Computed values

Calculations on GaAl6As7 in I-4m2 with DFT-PBE yield an enthalpy of formation of -0.49 eV per atom.
With DFT-PBE, we obtain for TaSiC2 in P3m1 an enthalpy of formation of -0.05 eV per atom.
With DFT-PBE, we obtain for Au3CuSn4 in Pmma (remark: doubtful: it includes the strain energy of another functional's geometry) an enthalpy of formation of -0.11 eV per atom.
With optB86b-vdW, we obtain for TiRu2In in P4/mmm (remark: doubtful: it includes the strain energy of another functional's geometry) an enthalpy of formation of -0.37 eV per atom.
With DFT-PBE, we obtain for CdZn2Te3 in C222_1 an enthalpy of formation of -0.46 eV per atom.
Calculations on HfNbO4 in P-4m2 with DFT-PBE (remark: doubtful: it includes the strain energy of another functional's geometry) yield an enthalpy of formation of -2.84 eV per atom.
Calculations on ferroelectric LiTaO3 in R3c with DFT-PBE (remark: doubtful: it includes the strain energy of another functional's geometry) yield an enthalpy of formation of -2.71 eV per atom. In the lab, it shows a formation enthalpy of -1416 kJ/mol, or -2.935 eV/atom (rhombohedral, powder, 298 K, oxide melt solution calorimetry with thermochemical cycle).
With SCAN, we obtain for WMoO6 in C2/m an enthalpy of formation of -2.13 eV per atom.
With MACE-MPA-0 (machine-learned potential), we obtain for La2CuMg in P4/mmm an enthalpy of formation of -0.12 eV per atom.
Calculations on Cu2HgBr4 in I-42m with DFT (r2SCAN) yield an enthalpy of formation of -0.54 eV per atom.
With DFT (LDA), we obtain for B1 ZrN an enthalpy of formation of -2.20 eV per atom. As measured, it has a formation enthalpy of -366 kJ/mol (cubic).
Calculations on VGeSi in Fdd2 with DFT (r2SCAN) yield an enthalpy of formation of -0.23 eV per atom.
Calculations on Cu6GaBi in P-6m2 with RPBE (remark: doubtful: it includes the strain energy of another functional's geometry) yield an enthalpy of formation of 0.09 eV per atom.
Calculations on CdMnSe2 in P-3m1 with DFT (r2SCAN) (remark: not the ground state) yield an enthalpy of formation of -0.75 eV per atom.
With SevenNet-0 (machine-learned potential), we obtain for ScFe3Mn3Sn6 in P6mm an enthalpy of formation of -0.15 eV per atom.
Calculations on palladinite (PdO) with DFT-PBEsol (remark: doubtful) yield an enthalpy of formation of -0.53 eV per atom. As measured, PdO (P42/mmc) has a formation enthalpy of -112.55 kJ/mol, or -0.58325 eV/atom (298 K).
Calculations on VWGeSi3 in Amm2 with PET-OMAD-S (machine-learned potential) yield an enthalpy of formation of -0.39 eV per atom.
With DFT-PBEsol, we obtain for CdPbSi2O7 in C2 an enthalpy of formation of -2.02 eV per atom.
Calculations on KYSn2O6 in I-42m with DFT (LDA) (remark: doubtful: it includes the strain energy of another functional's geometry) yield an enthalpy of formation of -2.30 eV per atom.
Calculations on ReMoO6 in P2_1/m with DFT-PBEsol (remark: doubtful: it includes the strain energy of another functional's geometry) yield an enthalpy of formation of -1.85 eV per atom.
Calculations on TiZr2O6 in I4/mmm with DFT-PBEsol yield an enthalpy of formation of -3.28 eV per atom.
With PBE+U, we obtain for BaErMn2O5 in P4/nmm an enthalpy of formation of -2.83 eV per atom.
With MACE-MPA-0 (machine-learned potential), we obtain for KMgYH6 in P3m1 an enthalpy of formation of -0.31 eV per atom.
Calculations on PdPtGeSi in Pm with DFT-PBE yield an enthalpy of formation of -0.53 eV per atom.
With PET-OMat-S+D3(BJ) (machine-learned potential), we obtain for TaNbBi2 in C2 an enthalpy of formation of 0.46 eV per atom.
With MACE-MPA-0 (machine-learned potential), we obtain for HfMnB in P-62m an enthalpy of formation of -0.61 eV per atom.
Calculations on PbZnS2 in P-6m2 with optB86b-vdW (remark: doubtful: it includes the strain energy of another functional's geometry) yield an enthalpy of formation of -0.50 eV per atom.
With DFT-PBEsol, we obtain for SnZrO3 in P4mm an enthalpy of formation of -2.49 eV per atom.
With DFT (LDA), we obtain for ScRe5Sn2C2 in I4/mmm (remark: doubtful: it includes the strain energy of another functional's geometry) an enthalpy of formation of 0.25 eV per atom.
Calculations on FeAu7 in I4/mmm with DFT-PBEsol yield an enthalpy of formation of 0.12 eV per atom.
With DFT-PBE, we obtain for hexagonal InGaO3 (remark: doubtful: it includes the strain energy of another functional's geometry) an enthalpy of formation of -1.64 eV per atom.
With PET-OMat-S (machine-learned potential), we obtain for SrNb2C2 in P2/m an enthalpy of formation of 0.08 eV per atom.